crystal	space group	system	method	calculated Eg [eV]	experiment
BaLaGaO₄	I4mm, No. 107	-	r²SCAN	3.39	-
hafnium carbodiimide	Pbcn, No. 60	-	r²SCAN	3.11	-
Ga2UO6	P-31m	-	HSE	3.15	-
potassium cyanate	R-3m, No. 166	-	HSE	5.69	-
AgCd₂IO₆	R3, No. 146	-	r²SCAN	0.34	-
AuCrSe₄	P2/m, No. 10	-	HSE	0.57	-
indium(III) selenide	R3m, No. 160	-	HSE	1.33	band gap = 1.4 eV (alpha, layered rhombohedral (3R), photoluminescence)
CsLa3O5	R3m	-	r²SCAN	3.23	-
AgHg2Te2I	Cmc21	-	r²SCAN	0.66	-
boron nitride	P-6m2, No. 187	-	HSE	5.72	optical gap = 6.04 eV (deep-UV cryogenic micro-photoluminescence of the exciton)
germanium monosulfide	Cmcm, No. 63	-	HSE	0.58	GeS (orthorhombic layered alpha-GeS, Pnma): band gap = 1.56 eV (300 K, optical absorption)
Sn₄Sb₄Te₃	R-3m, No. 166	NSP calculation	r2SCAN+rVV10	0.00	-
langasite-type strontium gallium germanate	-	-	r²SCAN	3.42	-
LiBiF₄	I4₁/a, No. 88	-	DD-r2SCANH with spin-orbit coupling	7.37	-
Li₂ThN₂	P-3, No. 147	-	DD-r2SCANH with spin-orbit coupling	3.53	-
Hg6(PF6)Te4F3	I4/m	-	HSE	3.11	-